Crystal, Space group, System, Functional, Remark, Result, expt.
α-Hf, -, -0.5% biaxial strain in the (10-10) plane, r²SCAN, without LO-TO splitting, highest optical phonon frequency at Γ 99 cm^-1, -
TiHg, Pmma, on the lattice of TiAu, HSE06, -, density of electronic states g(E) within roughly 0.2 eV on either side of the Fermi level 0.659 states/eV per atom; ⟨vF⟩ 3.858 10⁵ m/s, -
SnS (tin sulfide), "Cmc21, #36", -3% biaxial strain in the (001) plane, rev-vdW-DF2, -, volume 24.0 Å3/atom, unstrained SnS (Pnma): volume 24.31 Å³/atom (diffraction)
TiV2WN4 (titanium vanadium tungsten nitride), "P3m1, #156", -, HSE06, without LO-TO splitting, highest optical phonon frequency at Γ 690 cm^-1, -
K2LaBiS4, P2/m, -, PBEsol, -, Debye temperature from elastic constants 261.0 K, -
CsH2RbTe2, "Pm, #6", -, HSE06, doubtful: it includes the strain energy of another functional's geometry, ΔEf -0.61 eV/atom, -
CsKMg2As2 (cesium potassium magnesium arsenide), "P4mm, #99", on the lattice of CsKMg2P2, ωB97X, -, calculated lowest direct bandgap 6.065 eV, -
RbHgF (rubidium mercury fluoride), "P4/nmm, #129", -, PBEsol, without LO-TO splitting, highest optical phonon frequency at Γ 182 cm^-1, -
Al2BNP2, "Cm, #8", -, vdW-DF2, doubtful, harmonic average of the effective mass of holes over crystal directions 0.460 m₀, -
Ga4S4SeTe, "Imm2, #44", -, HSE06+BSE, -, binding energy of the lowest zero-momentum exciton 0.365 eV; refractive index n at 589 nm with electron-hole interaction 2.628, -
ScNiAs, F-43m, -, PBEsol, doubtful, CBM effective mass 1.02 m₀, -
Hg5Se4Te, "R3m, #160", -, SevenNet-0 (machine-learned potential), without LO-TO splitting, highest optical phonon frequency at Γ 158 cm^-1, -
GaAl4As5 (gallium aluminum arsenide), "I-4m2, #119", -, HLE16, -, calculated bandgap 1.85 eV, -
L12 FePd3, "Pm-3m, #221", at 2.5 GPa, HSE06, without LO-TO splitting, highest optical phonon frequency at Γ 226 cm^-1, -
Be2Mg2Se3Te, "R3m, #160", -, N12, without LO-TO splitting, highest optical phonon frequency at Γ 554 cm^-1, -
Ag5Mg intermetallic, "R32, #155", -, r2SCAN+D3(BJ), -, ΔEf -0.08 eV/atom, -